LiC5H3O2N4·2H2O (P1): theory against experiment

Volume. Calculations give 8.89 Å³/atom with r²SCAN+rVV10. Experiment gives 9.40 Å³/atom (293 K, diffraction).